| Formula | Symmetry | Case | measured | Method | Remark | Result |
|---|---|---|---|---|---|---|
| Al₄Te₂SeS | P3m1 | Zn-for-Al substitution (site 2 of 4), 1 of 16 replaced | - | MACE-MPA-0+D3(BJ) (machine-learned potential) | - | substitution energy 0.4 eV |
| tetragonal HfH₂ | - | neutral H interstitial, 48-atom cell, H-rich growth conditions | - | PET-OMAD-S (machine-learned potential) | - | defect formation energy 0.3 eV |
| Bi₂Sb₄Te₉ | P3̄m1 | As-for-Te substitution (site 5 of 5), 11.1% As substitution | - | r2SCAN+D3(BJ) | - | lattice constant a 4.253 Å; lattice constant c 30.55 Å; mean distance from the doped site to its 6 nearest neighbours 2.930 Å; change in volume per atom -4.611 % |
| In₃Ga₂AlP₆ | P3m1 | Pb-for-Ga substitution (site 1 of 2), 1 of 6 replaced | - | GGA-PBEsol | doubtful | net spin moment of the cell 0.250 μB; largest spin moment on one atom 0.030 μB |
| wurtzite ZnO | P63mc | - | band gap 3.2 eV (300 K) | PBE0 | - | theoretical widest gap near the Fermi level 3.325 eV; theoretical gap between filled and empty levels 3.325 eV |
| LaGd₃Pt₄Bi₄ | P4̄3m | - | - | SevenNet-0+D3(BJ) (machine-learned potential) | - | bulk modulus 90 GPa |
| Fe₂O₃ | R3̄c | - | volume 10.06 Å³/atom (diffraction) | SevenNet-0 (machine-learned potential) | - | volume 11 Å³/atom |
| FeBi2Se4 | R-3m | sheet, 2 layers | - | rev-vdW-DF2 | - | work function 5.1 eV |
| MgZnO₂(110) surface | P4/mmm | 10.5 Å thick film | - | LDA | - | ionization energy 4.7 eV |
| Au | Fm-3m | (001) surface, 16.3 Å film | - | GGA-PBE | - | density of states within about 0.2 eV of the Fermi level 0.229 states/eV per atom |
| CsRb₂Sn₃Br₉ | P3̄m1 | - | - | GGA-PBE | - | mean electron mass 0.13 m_e |
| Mg₂Zr₃O₈ | P6₃mc | - | - | HSE06@PBE | - | theoretical widest gap near the Fermi level 6.008 eV; theoretical gap between filled and empty levels 6.008 eV |
| CrO₃ | Ama2 | - | optical gap 2.0 eV (crystalline) | HSE | - | theoretical widest gap near the Fermi level 3.281 eV; theoretical gap between filled and empty levels 3.281 eV |
| fluorite-type CoSi₂ | Fm3̄m | In-for-Si substitution, 1 of 16 replaced | - | r2SCAN+rVV10+SOC | - | density of states within about 0.4 eV of the Fermi level 0.370 states/eV per atom |
| PbO | Pmn2₁ | sheet, 1-layer | - | HSE06@PBE | - | electron affinity 2.3 eV |
| Cd₂PCl | P3m1 | sheet, 3 layers thick | - | PBE+D3(BJ) | doubtful | work function 4.6 eV |
| TaMoS₂Te₂ | P6̄m2 | - | - | LDA | - | density of states within about 0.4 eV of the Fermi level 0.525 states/eV per atom |
| Cd2HgSTe2 | Imm2 | - | - | LDA | - | shear modulus (Hill average) 14.84 GPa; Young's modulus (Hill average) 40.56 GPa; Poisson's ratio (Hill average) 0.366; longitudinal speed of sound in a polycrystal 3.293 km/s; transverse speed of sound in a polycrystal 1.512 km/s; elastic Debye temperature 162.6 K |
| Si₃Ge | P4̄m2 | - | - | GGA-PBEsol | - | elastic constant C44 71.54 GPa |
| Cs₂HF(112̄0) surface | R3̄m | 8.6 Å thick film | - | HSE06@PBE | - | ionization energy 3.8 eV |
| TiSeS | - | sheet | - | HSE | - | ionization energy 6.6 eV |
| LaPtIn | P6̄2m | Pb-for-In substitution, 11.1% Pb substitution | - | WC | - | density of states within about 0.4 eV of the Fermi level 0.605 states/eV per atom |
| La₂Au₂SnAs | P6̄m2 | - | - | PET-MAD-S 1.6 (machine-learned potential) | - | volume 25 Å³/atom |
| FeYAsS(100) surface | P4/nmm | 8.9 Å thick film | - | GGA-PBEsol | - | work function 4.6 eV |